First-principles data

At the BEEF-vdW level, silicon substituting for germanium in LaTaGe [#129] (on 1 of 8 sublattice sites) shows a N(E) within ~0.4 eV of E_F of 0.761 states/eV per atom.

According to r2SCAN, ScAgZn2 [#225] has a N(E) within ~0.2 eV of E_F of 0.354 states/eV per atom and an average band velocity magnitude at E_F of 6.249 10⁵ m/s.

According to r2SCAN, oxygen substituting for sulfur (next to 2 Ag and 2 Ge) in Ag2GeS3 [#8] (on 1 of 18 sublattice sites) has a theoretical largest E_g near the Fermi energy of 1.061 eV and a theoretical E_gap (HOMO-LUMO) of 1.061 eV. In experiments on undoped Ag2GeS3 (Cmc21), the band gap is 1.98 eV (optical absorption edge).

According to PET-OMat-S+D3(BJ) (machine-learned potential), cadmium substituting for gold in Ba3Au2Zn2As4 [#164] (on 1 of 6 sublattice sites) has a substitution energy of 0.69 eV.